Calculated properties

r2SCAN gives a (101̄3)-oriented surface of Li₂NiMo₃N₆ (P6₃22, #182) a specific surface energy of 1.66 J/m².
r2SCAN gives RbLiCl2 (Cmcm) an atomic volume of 26.8 Å^3/atom.
r2SCAN gives ThCuAsSe (P3̄m1, #164) a net magnetic moment μ of 0.00 μB/atom.
r2SCAN+rVV10 gives Mg₂Fe₂Se₅ (C2, #5) a heat of formation of -0.77 eV atom⁻¹.
r2SCAN+U+rVV10 gives Ga₂TiO₄Se (C2, #5) a heat of formation of -2.25 eV atom⁻¹.
r2SCAN predicts that BaYO(BO₃) (Amm2, #38) has a heat of formation of -3.32 eV atom⁻¹.
r2SCAN gives Co₃NiPt₅ (Cmcm, #63) a shear modulus of elasticity of 101 GPa and an elastic modulus (E) of 265 GPa.
r2SCAN+rVV10 predicts that Ag2MgSnTe4 (I-42m) has a heat of formation of -0.34 eV atom⁻¹.
r2SCAN predicts that CrAgIn₈ (P4/nmm, #129) has a maximum magnetic moment on an individual atom of 3.23 μB, a magnetization of 0.00 T and an abs((N_↑ − N_↓)/(N_↑ + N_↓)) at EF of 0.00 %.
r2SCAN predicts that HfZn (Pm3̄m, #221) has a compression modulus of 126 GPa.
r2SCAN gives Mg2MoO5 (Cc) a calculated band-gap energy of 3.14 eV.
r2SCAN+U+rVV10 predicts that Ga3TiO6 (C2/m) has a net magnetic moment μ of 0.00 μB/atom.
r2SCAN+rVV10 predicts that MoGeBi (I4/mmm) has a density of 9.21 g/cm3, a formation energy ΔEcp relative to the most competing phases of 165 meV/atom, a cohesive energy per atom of 4.15 eV atom⁻¹ and a density of states at the Fermi level of 0.39 per eV per atom.
r2SCAN predicts that Ni2Pd3H (I4/mmm) has a net magnetic moment μ of 0.39 μB/atom.
r2SCAN+U gives Na₂CuCoF₇ (C2/c, #15) a heat of formation of -2.41 eV atom⁻¹.
r2SCAN+U gives Ac2Cu2O5 (Pbam) a maximum magnetic moment on an individual atom of 0.59 μB, a magnetization of 0.00 T and a lowest energy among non-FM spin configurations, referenced to FM of -154 meV per magnetic atom.
r2SCAN gives Mn₁₁Pb₂As₆ (P3̄m1, #164) a density of 6.63 g/cm3, a formation energy ΔEcp relative to the most competing phases of 55 meV/atom, a cohesive energy per atom of 3.36 eV atom⁻¹ and a density of states at the Fermi level of 0.18 per eV per atom.
r2SCAN predicts that Y₂ZnRuO₆ (Pbcm, #57) has a density of 5.97 g/cm3, a formation energy ΔEcp relative to the most competing phases of 52 meV/atom and a cohesive energy per atom of 5.91 eV atom⁻¹.
r2SCAN gives TaB₆ (P3m1, #156) an atomic volume of 8.6 Å^3/atom.
PBEsol+DMFT at 600 K with a fixed double counting, paramagnetic predicts that CrSe2 (P-3m1) has a DMFT gap in the paramagnetic phase of 0.0 eV, a maximum root-mean-square z component of the instantaneous local moment in DMFT of 3.11 μB and a largest PM-state long-lived site magnetic moment along one axis calculated with DMFT of 2.76 μB. Experimentally, CrSe2 (1H (trigonal prismatic) monolayer, P63/mmc) has a band gap of 0.75 eV (monolayer, film, nanostructure, scanning tunneling spectroscopy).
r2SCAN predicts that Ni₃Pd₂Cu₃ (R3̄m, #166) has an atomic volume of 12.0 Å^3/atom.
r2SCAN+U predicts that Li₅V₃O₆F₂ (Pmma, #51) (remark: the magnetic order is undecided) has a net magnetic moment μ of 0.12 μB/atom.
r2SCAN+DMFT at 600 K gives V₂SiO₄ (Pnma, #62) a fraction of states at the poorer edge of the gap from a single magnetic species in dynamical mean-field theory of 0.00 %.
r2SCAN gives Ir₄Si₃ (I4/mmm, #139) a calculated band-gap energy of 0.00 eV.